First-principles data

Compound & Symmetry & System & lab value & Functional & Remark & Result \\
\hline
KPbTa2O6 & Fm-3m & - & - & r²SCAN & - & electronic density of states near the Fermi level (within about 0.2 eV) 0.242 states/eV per atom \\
CoPS & #29 & - & - & PET-OMat-S (machine-learned potential) & - & B_0 151 GPa \\
V5C4N & #166 & on the lattice of Nb5C4N & - & PBEsol & - & magnetization M 0.1 μB/atom \\
YTlSeTe & #187 & - & - & PET-OMat-S (machine-learned potential) & - & formation energy -1.2 eV per atom \\
InGa2AlP4 & #82 & - & - & MACE-MPA-0 (machine-learned potential) & - & formation energy -0.4 eV per atom \\
Au5Ag & #189 & - & - & HSE06 & - & electronic density of states near the Fermi level (within about 0.2 eV) 0.227 states/eV per atom \\
MoP & #194 & -2% biaxial strain in the (0001) plane & unstrained MoP (P-6m2): band gap 0 eV (a metal, no gap) & WC & - & computed E_g 0.0 eV \\
BaNiO3 & Pm-3m & - & - & r²SCAN+rVV10 & doubtful: it includes the strain energy of another functional's geometry & formation energy -1.8 eV per atom \\
Hg2Ge2PAs3 & #7 & - & - & r²SCAN & - & ρ 6.753 g/cm³; mean distance to the closest neighbouring atom 2.451 Å; a 6.985 Å; lattice constant b 8.383 Å; c-axis lattice parameter 7.031 Å; β (conventional cell) 106.7 degrees \\
AcMnTeO6 & #163 & - & - & PBEsol & - & formation energy -2.1 eV per atom \\
Mn5C3 & I4/mcm & - & - & r²SCAN & doubtful: a missing or small moment may come from starting with too little spin, or none & elastic stiffness constant C33 526.1 GPa; elastic stiffness constant C44 99.17 GPa \\
RuCo5Cu2 & P-6m2 & - & - & PBEsol & - & magnetization M 1.0 μB/atom \\